First-principles data

HSE06 run on Sb2Se2Te, substitutional As impurity at the Te site (As_Te) in a sheet, 1 in 7 (remark: doubtful: the k-points may have missed a band edge, or a crossing of bands) finished: VBM depth below vacuum = 5.9 eV
PBEsol run on PtNi4 (100) surface (C2/m), 3.6 Å film finished: specific surface energy = 2.3 J/m2
HSE06 run on InSbSeTe2 (R3m), nanosheet, 1 layer finished: computed band gap Eg = 0.6 eV
PBEsol run on In2AlGaS6 (R3) finished: average volume per atom = 20 Å3/atom
PBEsol run on CuInO2 (11-20) surface (P3m1), 3.4 Å film finished: VBM depth below vacuum = 5.1 eV
rev-vdW-DF2 run on BiSbS3 (Cm) finished: average volume per atom = 25 Å3/atom
PBE run on BaSi, (100) slab, about 8 Å thick, with Y for the outermost Ba finished: computed band gap Eg = 0.0 eV
optB88-vdW run on Ba2Hf7O16 (R-3), neutral O-site vacancy (V_O) (site 3 of 4), 25-atom cell, from the pure elements (remark: doubtful: it includes the strain energy of another functional's geometry) finished: formation energy E_f = 6.7 eV
PBE run on Li4MoFe3P4 (Amm2), neutral Li-site vacancy (V_Li) (next to 4 Fe and 5 P), 24-atom cell finished: average outward breathing displacement of the defect's nearest neighbours = -0.010 Å, displacement d_max of the most displaced host atom = 0.053 Å
PBE+D2 run on Nb2O5 (P21/m) finished: computed smallest direct gap = 2.996 eV; vs measured: Nb2O5 (orthorhombic, Pbam): band gap 3.5 eV
PBE run on Na5Li3O4 (P-43m) finished: formation energy = -1.3 eV/atom
SCAN run on BiP (R3m), (11-20) surface, 8.1 Å film (remark: doubtful: it includes the strain energy of another functional's geometry) finished: specific surface energy = 0.4 J/m2
r²SCAN run on CeB6 (111) surface (Pm-3m), 7.1 Å film finished: computed band gap Eg = 0.0 eV
LDA run on SnGeSTe (R3m), substitutional Bi impurity at the Ge site (Bi_Ge), 1 in 7 (remark: doubtful: it includes the strain energy of another functional's geometry) finished: substitution energy = 0.6 eV
r²SCAN run on LiH2N (Fddd) finished: average volume per atom = 8 Å3/atom; vs measured: LiH2N (I-4): volume 8.15 Å³/atom (diffraction)
PBE run on Zr2RuPtNi2Si4 (C222) finished: formation energy = -0.8 eV/atom
PET-MAD-S 1.6 (machine-learned potential) run on InAlAsSb (P3m1) finished: formation energy = -0.3 eV/atom
r²SCAN+D3(BJ) run on Ga2TeSe (P63mc), neutral Se on the Te site (Se_Te), 32-atom cell, from the pure elements finished: formation energy E_f = -0.6 eV
PBEsol run on beta-Sn3N4 (0001) surface, 8.6 Å film finished: ⟨dNN⟩ = 2.011 Å, film thickness (nucleus to nucleus) = 7.633 Å, shortest nearest-neighbor distance = 1.955 Å
r²SCAN run on SnGeSi3 (R3m), substitutional Sb impurity at the Sn site (Sb_Sn) (site 2 of 2), 1 in 6 finished: substitution energy = 0.7 eV
MACE-MPA-0 (machine-learned potential) run on Sn3GeO8 (Immm), neutral Sn-site vacancy (V_Sn) (site 2 of 2), 24-atom cell, from the pure elements finished: formation energy E_f = 11.2 eV
HSE06 run on Ge2STe (Cm), (010) surface, 8.1 Å film finished: computed smallest direct gap = 1.621 eV
LDA run on C1b NiMnSb (110) surface, 8.2 Å film finished: magnetic moment per atom = 1.3 μB per atom
PBEsol run on TaMo (Cmmm), substitutional W impurity at the Ta site (W_Ta), 1 in 16 finished: length of lattice vector a = 3.197 Å, b-axis lattice constant = 4.593 Å, unit cell dimension c = 4.441 Å, mean distance between the dopant and its 8 nearest neighbours = 2.747 Å, relative variation of the volume per atom = -0.337 %